First-principles data

crystal, symmetry, system, method, remark, result, measured
AlCo2Ta2Sb (110), I-42d, thickness t = 8.2 Å, optPBE-vdW, doubtful: it includes the strain energy of another functional's geometry, specific surface energy 2.33 J m-2, -
AuPt8, I4/mmm, "Ga_Pt (next to 1 Au and 11 Pt), 1 of 24 replaced", BEEF-vdW, -, electronic density of states near the Fermi level (within about 0.4 eV) 1.306 states/eV per atom, -
LaIr3Ni2, P6/mmm, "Pd substituting for Ni, 1 in 12", optB88-vdW, doubtful: it includes the strain energy of another functional's geometry, substitution energy 0.27 eV, -
CoCr3, Immm, -, PBEsol, -, volume 10.9 Å³ per atom, -
Cu7Ag2 (001), Immm, thickness t = 12.5 Å, EAM (force field), -, specific surface energy 0.97 J m-2, -
UPTe, I4/mmm, -, HISS, -, magnetic moment 0.72 Bohr magnetons per atom, "saturation moment per atom = 0.4567 μB (5 K, spontaneous moment from easy-axis magnetisation)"
Sc5SiSe4 (100), I4/m, thickness t = 4.3 Å, HSE06, -, electronic density of states near the Fermi level (within about 0.2 eV) 0.320 states/eV per atom, -
ordered Hf0.5Zr1.5C, P-3m1, "Si_C (next to 6 Zr), 1 of 12 replaced", PBEsol, -, substitution energy 1.91 eV, -
Al2GaAsSb2 (100), I-4m2, thickness t = 8.5 Å, r2SCAN, -, electron affinity 4.02 eV, -
Ni2CuZn5, I4/mmm, "Pd substituting for Cu, 1 in 4", AM05, -, electronic density of states near the Fermi level (within about 0.4 eV) 0.414 states/eV per atom, -
Cd5SSeTe3, Cm, "(010) surface, 4.4 Å film", HSE06, -, specific surface energy 0.20 J m-2, -
SnK2Se3, P-1, "Sn_i^0, 36-atom supercell, referenced to the pure elements", r2SCAN+SOC, doubtful: it includes the strain energy of another functional's geometry, formation energy E_f 0.92 eV, -
In5Zr4Sc (101), P4/mmm, thickness t = 9.3 Å, LDA, doubtful: it includes the strain energy of another functional's geometry, specific surface energy 1.66 J m-2, -
SnCu2Br6, -, "V_Br^0 in a sheet, 36-site supercell", r2SCAN+D3(BJ), -, IP 5.84 eV, -
macedonite (lead titanium oxide), -, -, PBEsol, -, unit cell dimension a 3.860 Å; cell parameter along the c axis 4.265 Å, "a = 3.901, c = 4.15 Å (300 K, synchrotron powder XRD)"
TiTa2Ba3O9, P-3m1, -, PBEsol+DMFT, -, largest persistent d-electron local moment in the paramagnet 0.391 μB; largest instantaneous d-shell magnetic moment 1.369 μB; quasiparticle mass enhancement factor m*/mb 1.355, -
Ru6ZrSc5 (001), Immm, thickness t = 20.2 Å, HSE06, -, calculated electronic band gap 0.00 eV, -
CsBr3, R-3m, -, r2SCAN, -, E_form -1.23 eV per atom, "CsBr3 (Pnma): formation enthalpy = -432.6 kJ/mol (298.15 K, National Bureau of Standards evaluation of measurements)"
CuPdBaSb2 (100), P4/nmm, thickness t = 4.7 Å, r2SCAN, doubtful, electronic density of states near the Fermi level (within about 0.2 eV) 0.404 states/eV per atom, -
CuMg4O5 (110), I4/mmm, thickness t = 4.2 Å, HSE06, -, electron affinity 3.26 eV, -
Zr2Y2N3, C2/m, -, GAM, -, electronic density of states near the Fermi level (within about 0.2 eV) 0.354 states/eV per atom, -
PtSn2VS8, Cm, "nanosheet, 2L", r2SCAN, -, electron affinity 6.21 eV, -
In2RhIr, Fm-3m, -, r2SCAN, -, electronic density of states near the Fermi level (within about 0.4 eV) 0.483 states/eV per atom, -
Mo3WCr2Pd2N2, Fmmm, -, OFR2, -, calculated electronic band gap 0.00 eV, -
Sr2Pt2Al3, C2/m, "(001) surface, 12.9 Å film", HISS, doubtful, electronic density of states near the Fermi level (within about 0.2 eV) 0.258 states/eV per atom, -
Cu3Ir, P63/mmc, -, r2SCAN+D3(BJ), -, volume 12.0 Å³ per atom, -
ordered Hf0.25Zr0.75Bi, Pmmn, "Sn_Bi (site 1 of 3), 1 of 16 replaced", PET-OMat-S (machine-learned potential), -, substitution energy 0.34 eV, -
sodium hydrogen fluoride (001), Pnnm, thickness t = 8.6 Å, HSE06, -, calculated electronic band gap 8.57 eV, -
TlCdBr3, Pnma, "(010) surface, 6.1 Å film", r2SCAN, -, specific surface energy 0.21 J m-2, -
Sr6S5Se, C2/m, "(010) surface, 19.1 Å film", HSE06, -, calculated minimum direct band gap 3.034 eV, -
AuRb4I2Cl, P2/m, "Se_Cl, 1 of 4 replaced", HSE06, -, unit cell dimension a 8.758 Å; unit cell dimension b 5.117 Å; cell parameter along the c axis 8.859 Å; average distance from the dopant site to its 6 nearest neighbors 3.592 Å; per-atom volume change ΔV/V0 1.212 %, -
Al2Cu2Co (110), I4mm, thickness t = 8.4 Å, vdW-DF2, -, calculated electronic band gap 0.00 eV, -